DFT-r2SCAN run on monoclinic SnGeSe4 (C2), under uniaxial strain of -3% in the [100] direction finished: V/N = 30 Å³/atom
RS-DDH run on TaIrSn (F-43m) finished: calculated E_g = 1.3 eV; vs measured: optical gap = 2.4 eV (diffuse reflectance)
PET-OMAD-S (machine-learned potential) run on PtGe2 (Pnnm), +1% biaxial strain in the (001) plane (remark: without LO-TO splitting) finished: highest phonon wavenumber at q = 0 (without LO–TO splitting) = 234 cm-1
OFR2 run on MnB2 (Cmmm) (remark: not the ground state) finished: V/N = 7 Å³/atom; vs measured: MnB2 (P6/mmm): volume = 7.93 Å³/atom (diffraction)
PET-OMat-S (machine-learned potential) run on tetragonal MgSc2Ga (P4/mmm) (remark: doubtful: it relaxed to a cell whose proportions differ from the given one's by over 8%) finished: softest optical mode frequency at q = 0 (negative if unstable) = 96.64 cm-1
SCAN run on tetragonal Ca2PtAu (P4/mmm) finished: average Fermi velocity = 6.907 10⁵ m/s
PET-MAD-S 1.6 (machine-learned potential) run on W3NbGeSi7 (P4mm) finished: c44 = 180.1 GPa, Poisson's ratio from the Hill-averaged bulk and shear moduli = 0.167, polycrystalline longitudinal sound velocity = 6.626 km/s, shear sound speed (polycrystalline) = 4.191 km/s, Θ_D (elastic) = 572.5 K
DFT-PBEsol run on rhombohedral LaNiZnGe (R3m) (remark: without LO-TO splitting) finished: highest phonon wavenumber at q = 0 (without LO–TO splitting) = 246 cm-1